compound  space group  case  method  remark  volume per atom [Å³/atom]  experiment
monoclinic SnPb3S4  C2/m  +0.75% biaxial strain in the (001) plane  SevenNet-l3i5 (machine-learned potential)  -  26.8  -
trigonal Sn11C  P3m1  -  hybrid DFT (HSE06)  -  31.9  -
tetragonal NiTa  P4/nmm  +1.5% biaxial strain in the (001) plane  EAM (force field)  -  14.3  -
orthorhombic PbCl2  -  at 4 GPa  DFT (LDA)  -  22.3  PbCl2 (Pnma) at ambient pressure: volume = 25.91 Å³/atom (diffraction)
Ni4AuCuSn2  Amm2  -  SOGGA  -  13.5  -
TaNb2V2Mo  Cmmm  -  DFT (r2SCAN)  -  16.1  -
FrCsPtH2  Cmcm  -  MS2  -  26.4  -
trigonal Ga5InAs3Sb3  P3m1  +1.6% biaxial strain in the (0001) plane  N12  -  27.2  -
tetragonal NiCrBaAs2  I-4m2  +1.2% biaxial strain in the (100) plane  r2SCAN+rVV10  doubtful  21.1  -
rhombohedral GaBP2  R3m  -  r2SCAN+D3(BJ)  -  15.6  -
rhombohedral BiKS2  R3m  -  PET-OMat-S+D3(BJ) (machine-learned potential)  -  26.8  BiKS2 (R-3m): volume = 27.18 Å³/atom (293 K, diffraction)
elpasolite-type AlNaCs2F6  -  -1% biaxial strain in the (001) plane  DFT-PBEsol  -  15.6  unstrained AlNaCs2F6 (R-3m): volume = 16.46 Å³/atom (diffraction)
rhombohedral Al3In5As4Sb4  R3m  -  r2SCAN+D4  -  29.3  -
In4Ga2As3Sb3  P3m1  -  DFT (r2SCAN)  -  29.9  -
tetragonal ZrSc2CdO  P4/mmm  -  MACE-MPA-0 (machine-learned potential)  -  17.7  -
tetragonal CaSrO2  I4_1/amd  +1.5% uniaxial strain along [110]  rigid-ion Morse (force field)  -  15.4  -
tetragonal PbMg2SiSb4  I-4  -0.8% biaxial strain in the (001) plane  hybrid DFT (HSE06)  -  32.8  -
trigonal Ba2NH  P-3m1  -  MACE-MPA-0 (machine-learned potential)  -  24.4  Ba2NH (R-3m): volume = 23.97 Å³/atom (293 K, diffraction)
cubic ZnCo4Sc  F-43m  +3% uniaxial strain along [111]  r2SCAN+rVV10  -  12.9  -
Ba2IrO4  I4/mmm  -  DFT (LDA)  -  14.7  -
Co3Si  P63/mmc  +1% biaxial strain in the (10-10) plane  TM  -  10.3  -
tetragonal Ir2Nb5Ta  I4/mmm  -  DFT (r2SCAN)  -  17.1  -
CuHg2BS4  I-4  -  hybrid DFT (HSE06)  -  19.3  -
monoclinic Mn2Ni3Co  P2/m  -  DFT-PBEsol  not the ground state  10.7  -
NiAu5  Cmmm  -  r2SCAN+rVV10  -  16.1  -
tetragonal ZnIrBa2N  P4/mmm  -  HISS  -  25.3  -
PdPt7Ge2  Cm  -  DFT (r2SCAN)  -  16.1  -
Al3As2Sb  I-4m2  -  DFT-PBEsol  -  24.9  -
orthorhombic Ca2K2IBr5  Amm2  -  mBEEF  -  35.1  -
tetragonal PdZr2Sb3  P-4m2  +3% biaxial strain in the (001) plane  DFT-PBEsol  -  22.5  -
orthorhombic Ba4SSe3  Pmmm  -  WC  -  34.5  -
hexagonal InSc5  P-62m  -  optB86b-vdW  -  23.2  -